BaPbZr2O6 (P4/mmm) by LDA => enthalpy of formation -3.31 eV/atom
trigonal AlGa₂P₂As (P3m1, no. 156) by LAK => me* 0.42 m0
tetragonal europium palladium platinum arsenide EuPdPtAs₂ (P4/nmm, no. 129), biaxially strained by -1.5% in the (001) plane by GGA-PBE => largest single-site spin moment (m_max) 6.495 μ_B, E_strained − E_unstrained 2.649 meV per atom, mean in-plane stress (negative in compression) -1.237 GPa
alpha-quartz SiO2 (P3221) by MACE-MPA-0 (machine-learned potential) => elastic modulus C44 52.24 GPa, Poisson's ratio νH in the Hill approximation 0.069, polycrystalline longitudinal sound velocity 6.064 km/s, vt (polycrystal) 4.127 km/s, θD from elastic constants 564.4 K; vs experiment: C44 = 57.94 GPa (quartz, single crystal, constant electric field), Poisson's ratio = 0.078 (α-quartz, 298 K, isotropic aggregate average from single-crystal elastic constants), longitudinal speed of sound = 5900 m/s, or 5.9 km/s (quartz), transverse speed of sound = 4.09 km/s (295 K, Voigt-Reuss-Hill average of measured elastic constants), Debye temperature = 558 K (α-quartz, low-temperature limit)
tetragonal Zn₅Se₄Te (I4̄m2, no. 119), biaxially strained by +2% in the (100) plane by GGA-PBE => calculated VBM–CBM gap 0.66 eV
trigonal scandium copper gallium oxide ScCu₂GaO₄ (P3̄m1, no. 164), keeping the ScCu₂InO₄ lattice by GW (G₀W₀@PBE) => calculated direct band gap 2.028 eV
Ti2GeO6 (C222), +1.2% uniaxial strain along [100] by GGA-PBEsol => lowest q = 0 optical phonon frequency ν_opt (minus sign if imaginary) -33.71 cm-1, mean electronic dielectric constant ε∞ 3.235, static refractive index n(0) averaged over directions 1.799
monoclinic hafnium ruthenium nickel silicide HfRu₂NiSi₄ (Pm, no. 6) by GGA-PBEsol => cell volume per atom 14.1 Å³ per atom
tetragonal lead hafnium titanium oxide Pb₂HfTiO₆ (P4mm, no. 99) by GGA-PBE (remark: without LO-TO splitting) => ω_max(Γ) 745 cm-1
tetragonal lanthanum scandium titanium oxide La₂ScTiO₆ (P4/mmm, no. 123) by r²SCAN => density of electronic states g(E) within roughly 0.2 eV on either side of the Fermi level 0.360 states/eV per atom, spin polarisation in the vicinity of the Fermi level 62.91 %
trigonal Zn₂BeS₂Se (P3m1, no. 156) by GGA-PBEsol => cell volume per atom 18.5 Å³ per atom
trigonal rubidium gallium vanadium fluoride Rb₄GaVF₁₂ (P3̄m1, no. 164), uniaxial strain ∥ [0001]: -1.5% by GGA-PBEsol (remark: doubtful) => cell parameter along the c axis 10.03 Å
tetragonal intermetallic TaTiRu₃Co₃ (P4mm, no. 99), biaxially strained by -1% in the (001) plane by PET-OMat-S (machine-learned potential) => E_strained − E_unstrained 1.919 meV per atom, mean in-plane stress (negative in compression) -2.471 GPa
Mn4C2AsCl (P-6m2) by GGA-PBEsol => enthalpy of formation -0.13 eV/atom
orthorhombic BeCd₃S₂Se₂ (Cmm2, no. 35) by r²SCAN => enthalpy of formation -0.82 eV/atom
trigonal niobium germanide Nb₂Ge (P3̄m1, no. 164) by LDA => calculated VBM–CBM gap 0.00 eV; vs experiment: Nb2Ge (phase not stated): band gap = 0 eV (a metal, no gap)
CaPbTi2O6 (P4mm) by GGA-PBE => cell volume per atom 13.4 Å³ per atom
rhombohedral scandium aluminate (R3̄c, no. 167) by GGA-PBEsol => hole conductivity effective mass (directional harmonic mean) 0.920 m0
monoclinic scandium gallium aluminum oxide ScGa₂AlO₆ (Cm, no. 8) by LDA => me* 0.34 m0
Mn₄Se₃Te, 2D form, ε = +1.5% along the shortest lattice translation, zero transverse strain by GGA-PBEsol => total magnetic moment per atom 0.69 μB per atom
WMoS2Se2 (P3m1), +1.2% biaxial strain in the (0001) plane by PBE+D3(BJ) => lattice parameter along the a axis 3.252 Å, cell parameter along the c axis 12.39 Å, density 7.339 g/cm³, mean NN distance 2.456 Å, shortest bond length from S to its first coordination sphere 2.415 Å, first-shell S bond distance (max.) 2.421 Å
TaMoS4 (P-3m1) by r²SCAN+rVV10 (remark: doubtful: it includes the strain energy of another functional's geometry) => enthalpy of formation -1.13 eV/atom
tetragonal intermetallic Nb₃Ga₂ (P4/mbm, no. 127) by RPBE (remark: doubtful: it includes the strain energy of another functional's geometry) => enthalpy of formation -0.34 eV/atom
rhombohedral intermetallic Ru₃Cu₃Al₂ (R3̄m, no. 166) by GGA-PBE => cell volume per atom 13.5 Å³ per atom
Sb2S3, sheet, +2.4% uniaxial strain along a shortest lattice vector by HSE06@PBE => calculated direct band gap 1.361 eV
orthorhombic cobalt niobium oxide CoNbO₄ (Cmmm, no. 65), under 15 GPa pressure by GGA-PBE => density of electronic states g(E) within roughly 0.2 eV on either side of the Fermi level 0.317 states/eV per atom
trigonal rubidium palladium carbide Rb₂PdC₂ (P3̄m1, no. 164), keeping the K₂PdC₂ lattice by GGA-PBEsol => mean NN distance 2.091 Å, mean bond length between the Rb site and its 12 nearest neighbours 3.345 Å
IrPtNi6Si8 (Pm) by GGA-PBEsol => density of electronic states g(E) within roughly 0.4 eV on either side of the Fermi level 0.280 states/eV per atom
delta′-dititanium nitride, biaxially strained by -1.5% in the (001) plane by GFN1-xTB (tight binding) => E_strained − E_unstrained 3.841 meV per atom, mean in-plane stress (negative in compression) -3.562 GPa
HfO2 (P42/mnm), on the lattice of TiO2 by LDA => mean NN distance 1.930 Å, mean bond length between the Hf site and its 6 nearest neighbours 1.943 Å
monoclinic zirconium niobium nitride Zr₅Nb₂N₇ (C2/m, no. 12) by GGA-PBE => enthalpy of formation -1.52 eV/atom
hexagonal manganese diboride (P6/mmm, no. 191), biaxially strained by +2.25% in the (0001) plane by GGA-PBEsol => density of electronic states g(E) within roughly 0.4 eV on either side of the Fermi level 0.262 states/eV per atom, largest single-site spin moment (m_max) 2.180 μ_B, mean in-plane stress (negative in compression) 13.60 GPa; vs experiment: unstrained MnB2 (P6/mmm): ordered moment = 2.6 μB (powder, for Mn, neutron diffraction)